When AlN in Fm-3m is calculated with DFT-LDA, the calculated band gap Eg is 4.67 eV. As measured, AlN (phase not stated) has a band gap of 6.2 eV (298 K, second group's measurement, ±0.1 eV, optical absorption). When YSeH in P-6m2, #187 (uniaxially strained by +2.4% along [11-20]) is calculated with optB86b-vdW, the energy relative to the unstrained structure is 4.397 meV/atom and the stress along the uniaxial loading direction (positive for tension) is 3.585 GPa. We ran HSE06 hybrid DFT on zincblende AlP in F-43m, #216 and found that its calculated minimum direct band gap is 4.198 eV. Measurements on it find a smallest direct gap of 3.62 eV (experimental value from Madelung's handbook). We ran DFT (PBE) on Hf2Pd in I4/mmm, #139 and found that its ΔEf is -0.52 eV atom⁻¹. When SbAlN2 in R-3m, #166 is calculated with DFT (PBEsol), the C13 is 120.6 GPa, the C33 is 399.3 GPa, the C44 is 39.87 GPa, the Poisson's ratio (Voigt–Reuss–Hill average) is 0.337, the longitudinal sound velocity vl (polycrystalline) is 6.494 km/s and the polycrystalline transverse sound velocity is 3.217 km/s. When AlNbC in R3m, #160 is calculated with DFT (PBEsol) (remark: without LO-TO splitting), the highest phonon wavenumber at q = 0 (without LO–TO splitting) is 638 1/cm. When HfPtSi in F-43m, #216 (+0.75% isotropic strain within the (111) plane) is calculated with SevenNet-l3i5 (machine-learned potential), the energy relative to the unstrained structure is 1.133 meV/atom and the mean in-plane stress (negative in compression) is 1.282 GPa. When marcasite-type FeSe2 in Pnnm (at 2 GPa) is calculated with HSE06 hybrid DFT, the calculated band gap Eg is 1.51 eV. Measurements on FeSe2 (orthorhombic, Pnnm) at ambient pressure find a band gap of 1.0 eV. We ran DFT (PBEsol) on ScTi2B6 in R-3m and found that its volumetric mass density is 4.294 g/cm³, its ⟨dNN⟩ is 1.969 Å, its unit cell dimension a is 5.287 Å, its c-axis lattice parameter is 9.851 Å, its average distance from Ti to its 12 nearest neighbors is 2.407 Å and its average distance from Sc to its 12 nearest neighbors is 2.413 Å. When SrGaSnH in P3m1, #156 is calculated with DFT (PBE), the volume is 22.6 Å³ per atom. In the lab, it shows a volume of 22.59 Å³/atom (diffraction). We ran PET-OMAD-S (machine-learned potential) on SrWS4 in I41/a and found that its polycrystalline shear modulus in the Voigt-Reuss-Hill approximation is 13.04 GPa, its aggregate Young's modulus Y (VRH) is 35.06 GPa, its C11 is 59.36 GPa, its C12 is 30.19 GPa, its C13 is 28.20 GPa and its C33 is 47.43 GPa. When zinc-blende GaN in F-43m is calculated with PBE+D3(BJ), the electron effective mass is 0.14 m0. In the lab, it shows an electron mass of 0.15 m_e (zincblende).